According to LDA, a two-dimensional structure of BiIn₂SbTe₆ [Pm] (layer number N = 1) has a computed energy gap of 0.2 eV.
According to PBEsol+SOC, the (100) surface of Pu2Pd2In [P4/mbm] (7.4 Å film) (remark: not the ground state) has a computed energy gap of 0.0 eV.
According to HSE12s, Pt₄Pd₃Sb [I4/mmm] has a computed energy gap of 0.0 eV.
At the r²SCAN level, Cd₃S₂Te [Imm2] shows a computed energy gap of 1.0 eV.
At the r²SCAN level, the (100) surface of MgLaCu2Al [I-4m2] (4.1 Å film) shows a computed energy gap of 0.0 eV.
According to TASK, the InAlO₃(100) surface [Pnma] (film thickness 5.2 Å) has a computed energy gap of 3.0 eV.
According to HISS, the Ca₂CrN₃(100) surface [P-1] (film thickness 9.4 Å) has a computed energy gap of 2.4 eV.
At the B3LYP level, Hg₆S₅Se [Cm] shows a computed energy gap of 0.3 eV.
At the HSE06 level, ScPd2AgGa2 [P-3m1] shows a computed energy gap of 0.0 eV.
At the HSE06@PBE level, cubic Mg₂Si shows a computed energy gap of 0.6 eV. In experiments on it, the band gap is 0.77 eV (cubic).
According to r2SCAN+rVV10, a two-dimensional structure of MoTe₂ [P-6m2] (2L) has a computed energy gap of 1.1 eV. Experiment gives MoTe2 (phase not stated) an optical gap of 1.1 eV (monolayer, approximate optical transition energy).
At the r2SCAN+rVV10 level, the (101) surface of MgCo5Ga4 [P4/mmm] (11.2 Å film) (remark: doubtful) shows a computed energy gap of 0.0 eV.
According to GFN1-xTB (tight binding), 4H-SiC has a computed energy gap of 2.4 eV. Experiment gives it a band gap of 3.3 eV (4H).
According to GW (G0W0 from r2SCAN), Ca2Sc3InO8 [Cm] has a computed energy gap of 5.3 eV.
According to HSE06, Nb3V2W3 [Cmmm] has a computed energy gap of 0.0 eV.
At the HLE16 level, the NpO₂(311) surface [Fm-3m] (film thickness 8.0 Å) (remark: doubtful) shows a computed energy gap of 0.0 eV. In experiments on NpO2 (Fm-3m), the optical gap is 2.85 eV (give or take 0.1, at room temperature, by optical absorption, on an epitaxial film).
According to HSE06, HfSi [Fm-3m] has a computed energy gap of 0.0 eV.
According to HSE06, the BaScAu(100) surface [P4/nmm] (film thickness 12.0 Å) has a computed energy gap of 0.0 eV.
According to PBEsol+SOC, the Li₆UO₆(10-11) surface [R-3m] (film thickness 15.5 Å) has a computed energy gap of 1.9 eV.
According to r2SCAN+rVV10, the RbPdF₆(11-20) surface [R-3m] (film thickness 7.7 Å) has a computed energy gap of 0.0 eV.
According to HSE06, A-type Lu₂O₃ has a computed energy gap of 5.5 eV. In experiments on Lu2O3 (Ia-3), the band gap is 5.5 eV (optical edge).
At the LDA level, a two-dimensional structure of Sb₂SeTe₂ [C2/m] (layer number N = 1) shows a computed energy gap of 0.6 eV. In the lab, bulk Sb2SeTe2 (alloy, R-3m) shows a band gap of 0.38 eV (4.2 K, infrared transmission).
According to vdW-DF2, the CaAgAsO₄(100) surface [I-4] (film thickness 13.9 Å) has a computed energy gap of 1.5 eV.
According to GW (G0W0 from PBEsol), the (110) surface of Hg2SeTe [I-42d] (6.7 Å film) has a computed energy gap of 1.6 eV.